DFT results

At the r²SCAN+rVV10 level, molybdenum rhenium telluride (MoReTe4) (P-6m2, no. 187) shows a density of states within about 0.2 eV of the Fermi level of 0.320 states/eV per atom, a spin polarisation near the Fermi level of 77.75 % and a largest spin moment on one atom of 1.006 μB.

At the GGA-PBE level, tantalum niobium carbide (TaNbC2) (R-3m, no. 166) shows a density of states within about 0.2 eV of the Fermi level of 0.336 states/eV per atom and a mean Fermi velocity of 7.493 10⁵ m/s.

According to DFT-LDA, Ru3Co2Ga5 intermetallic (R-3m, no. 166) (-1.5% isotropic strain within the (0001) plane) (remark: doubtful) has a density of states within about 0.2 eV of the Fermi level of 0.549 states/eV per atom.

According to rVV10, tin bismuth bromide (Sn2BiBr) (Amm2, no. 38) (at 1.5 GPa) has a density of states within about 0.2 eV of the Fermi level of 0.413 states/eV per atom and a mean Fermi velocity of 6.704 10⁵ m/s.

According to r²SCAN, tantalum niobium nitride (TaNbN2) (P3m1, no. 156) has a density of states within about 0.2 eV of the Fermi level of 0.234 states/eV per atom and a mean Fermi velocity of 3.274 10⁵ m/s.

According to r²SCAN, B2 BiIn has a density of states within about 0.2 eV of the Fermi level of 0.549 states/eV per atom and a mean Fermi velocity of 12.16 10⁵ m/s.

According to PBEsol+D3, Na4CaCS (P-6m2) (+3% shear strain between [11-20] and [0001]) (remark: doubtful) has a density of states within about 0.2 eV of the Fermi level of 0.123 states/eV per atom.

At the WC level, fcc Co shows a density of states within about 0.2 eV of the Fermi level of 1.138 states/eV per atom, a mean Fermi velocity of 3.753 10⁵ m/s, a spin polarisation near the Fermi level of -72.63 % and a largest spin moment on one atom of 1.634 μB. Experiment gives Co (cubic close-packed (fcc), nanocrystalline, Fm-3m) an ordered moment of 1.8 μB (film, 21.6 nm, for Co, 300 K, SQUID magnetometry).

According to vdW-DF-cx, a sheet of VSnS4 has a density of states within about 0.2 eV of the Fermi level of 0.426 states/eV per atom.

At the MS2 level, Pt2MnGa intermetallic (Fm-3m, no. 225) shows a density of states within about 0.2 eV of the Fermi level of 0.469 states/eV per atom, a mean Fermi velocity of 6.937 10⁵ m/s, a spin polarisation near the Fermi level of -14.12 % and a largest spin moment on one atom of 3.760 μB.

According to GGA-PBE, CoNiSi2 (Pmm2) (+1.5% shear strain between [001] and [010]) has a density of states within about 0.2 eV of the Fermi level of 0.371 states/eV per atom, a mean Fermi velocity of 3.922 10⁵ m/s, a spin polarisation near the Fermi level of -30.16 %, a largest spin moment on one atom of 0.351 μB, an energy relative to the unstrained cell of 1.095 meV/atom and a shear stress of 2.026 GPa.

At the PW91 level, Pd2GeBi (Cm, no. 8) ([100] axis strained uniaxially by -1%) shows a density of states within about 0.2 eV of the Fermi level of 0.353 states/eV per atom.

At the GGA-PBE level, Ru2PtNi intermetallic (P4/mmm, no. 123) ([100] axis strained uniaxially by -2.4%) shows a density of states within about 0.2 eV of the Fermi level of 1.690 states/eV per atom, a mean Fermi velocity of 2.971 10⁵ m/s, an energy relative to the unstrained cell of 7.059 meV/atom and a uniaxial stress, positive in tension of -6.559 GPa.

At the GGA-PBEsol level, TaNb2V2N5 (R3m) (at 4 GPa) shows a density of states within about 0.2 eV of the Fermi level of 0.630 states/eV per atom.

According to TPSS, hexagonal close-packed Ni has a density of states within about 0.2 eV of the Fermi level of 2.055 states/eV per atom, a mean Fermi velocity of 1.948 10⁵ m/s, a spin polarisation near the Fermi level of -83.93 % and a largest spin moment on one atom of 0.666 μB. Experiment gives Ni (Fm-3m) an ordered moment of 0.62 μB (for Ni, neutron scattering).

According to DFT-LDA, V3Mn3Sn2 intermetallic (Amm2, no. 38) (+1.6% isotropic strain within the (001) plane) (remark: doubtful) has a density of states within about 0.2 eV of the Fermi level of 0.934 states/eV per atom, a spin polarisation near the Fermi level of 23.77 % and a largest spin moment on one atom of 1.893 μB.

At the LDA (VWN) level, epsilon-SnCu3 (Pmmn, no. 59) shows a density of states within about 0.2 eV of the Fermi level of 0.263 states/eV per atom.

At the rev-vdW-DF2 level, rock salt GaSb shows a density of states within about 0.2 eV of the Fermi level of 0.590 states/eV per atom, a mean Fermi velocity of 11.39 10⁵ m/s and an energy relative to the P4/nmm structure of -92.04 meV/atom.

According to GGA-PBEsol, Ge3SiC2 (P3m1) (at 8 GPa) has a density of states within about 0.2 eV of the Fermi level of 0.297 states/eV per atom.

According to GGA-PBEsol, AgCuRu intermetallic (P3m1, no. 156) has a density of states within about 0.2 eV of the Fermi level of 0.927 states/eV per atom, a mean Fermi velocity of 3.774 10⁵ m/s, a Drude plasma energy (mean over directions) of 6.277 eV, a Drude plasma energy (in the basal plane) of 6.850 eV, a Drude plasma energy (along c) of 4.936 eV and a resistivity times mean free path, ρλ (mean over directions) of 6.750 10⁻¹⁶ Ω m².

At the RPBE level, Sn2SeTe3 (Pm, no. 6) (lattice parameters set to Pt2SeTe3 values) shows a density of states within about 0.2 eV of the Fermi level of 0.451 states/eV per atom.

According to revPBE+D3(BJ), Pb4C3Ge (P-4m2, no. 115) (+3% isotropic strain within the (001) plane) has a density of states within about 0.2 eV of the Fermi level of 0.220 states/eV per atom and a mean in-plane stress, positive in tension of 2.095 GPa.

According to r²SCAN, SrAl4 intermetallic (I4/mmm, no. 139) has a density of states within about 0.2 eV of the Fermi level of 0.231 states/eV per atom.

According to r²SCAN, indium copper oxide (InCu3O2) (R-3m, no. 166) (+2.4% isotropic strain within the (0001) plane) has a density of states within about 0.2 eV of the Fermi level of 0.040 states/eV per atom, an energy relative to the unstrained cell of 2.595 meV/atom and a mean in-plane stress, positive in tension of 1.108 GPa.

According to PBE+D3(BJ), WSnN2Se2 (P4mm, no. 99) has a density of states within about 0.2 eV of the Fermi level of 0.410 states/eV per atom.

At the r²SCAN+SOC level, SnSb (P6/mmm) (at 6 GPa) shows a density of states within about 0.2 eV of the Fermi level of 0.456 states/eV per atom and a mean Fermi velocity of 14.57 10⁵ m/s.

At the DFT-LDA level, Ru3Co intermetallic (Imm2, no. 44) ([010] axis strained uniaxially by -1.5%) shows a density of states within about 0.2 eV of the Fermi level of 1.099 states/eV per atom, a mean Fermi velocity of 3.741 10⁵ m/s, a spin polarisation near the Fermi level of 4.88 % and a largest spin moment on one atom of 0.271 μB.

At the r²SCAN level, CdZn9 intermetallic (Amm2, no. 38) (at 10 GPa) shows a density of states within about 0.2 eV of the Fermi level of 0.196 states/eV per atom.

According to TPSS, Sc2ZnPb intermetallic (P4/mmm, no. 123) ([100] axis strained uniaxially by +4.5%) has a density of states within about 0.2 eV of the Fermi level of 0.676 states/eV per atom and a mean Fermi velocity of 3.052 10⁵ m/s.

At the GGA-PBEsol level, Sr2HfFeO6 (Fm-3m) (-1.6% biaxial strain in the (001) plane) shows a density of states within about 0.2 eV of the Fermi level of 0.356 states/eV per atom, a spin polarisation near the Fermi level of -100 %, a largest spin moment on one atom of 1.644 μB, an energy relative to the unstrained cell of 8.715 meV/atom and a mean in-plane stress, positive in tension of -7.323 GPa.

According to LAK, MnNiAgCd intermetallic (P4mm, no. 99) has a density of states within about 0.2 eV of the Fermi level of 0.524 states/eV per atom, a mean Fermi velocity of 4.756 10⁵ m/s, a spin polarisation near the Fermi level of -38.34 % and a largest spin moment on one atom of 4.152 μB.

According to GGA-PBEsol, L10 NiFe (P4/mmm) (at 1.5 GPa) has a density of states within about 0.2 eV of the Fermi level of 0.626 states/eV per atom, a mean Fermi velocity of 4.499 10⁵ m/s, a spin polarisation near the Fermi level of -27.99 % and a largest spin moment on one atom of 2.500 μB. Experiment gives NiFe (alloy, Fm-3m) at ambient pressure an ordered moment of 2.6 μB (for Fe, neutron diffuse scattering).